{"formula": "L10 NiFe", "sg": "P4/mmm, No. 123", "case": "uniaxial [100] strain of +1.5%", "xc": "optPBE-vdW", "magnetic moment [μB per atom]": 1.63, "observed": "unstrained NiFe (alloy, Fm-3m): saturation moment per atom = 1.64 μB (magnetic induction)"}
{"formula": "NaAgCl2", "sg": "P-4m2, No. 115", "xc": "HSE06", "calculated band gap [eV]": 3.83}
{"formula": "K2AcLaSe4", "sg": "P2/m, No. 10", "case": "at the lattice parameters of K2AcLaS4", "xc": "r2SCAN", "lowest optical phonon at the zone centre (negative if imaginary) [cm⁻¹]": 49.43, "mean electronic relative permittivity": 4.926, "long-wavelength refractive index (mean over directions)": 2.219}
{"formula": "Mg2BeS3", "sg": "Cc, No. 9", "case": "[010], [001] shear strain component = +4.5%", "xc": "r2SCAN", "mean distance to the nearest neighbour [Å]": 2.231, "shortest distance from S to its first shell of neighbours [Å]": 2.112, "longest distance from S to its first shell of neighbours [Å]": 2.192}
{"formula": "Al6P5Sb", "sg": "P3m1", "xc": "rev-vdW-DF2", "remark": "doubtful: it includes the strain energy of another functional's geometry", "formation energy [eV per atom]": -0.53}
{"formula": "PtGeS", "sg": "Pca21, No. 29", "xc": "r2SCAN", "volume [Å³ per atom]": 17.1}
{"formula": "Co2PtNiAlSi", "sg": "I212121", "xc": "PBEsol", "density of states within about 0.4 eV of the Fermi level [states/eV per atom]": 0.998, "highest zone-centre vibration of the computed cell [cm⁻¹]": 436.0, "energy of mixing from Co2PtNiSi2 and Co2PtNiAl2 in the P-4m2 structure [meV/atom]": -8.940}
{"formula": "Ti2MoSn", "sg": "P4/mmm", "xc": "r2SCAN", "resistivity from phonons at 300 K (in the basal plane) [μΩ cm]": 36.21, "resistivity from phonons at 300 K (along c) [μΩ cm]": 29.47, "electron-phonon coupling constant λ": 0.340, "electrons' mean free path at 300 K [nm]": 5.953}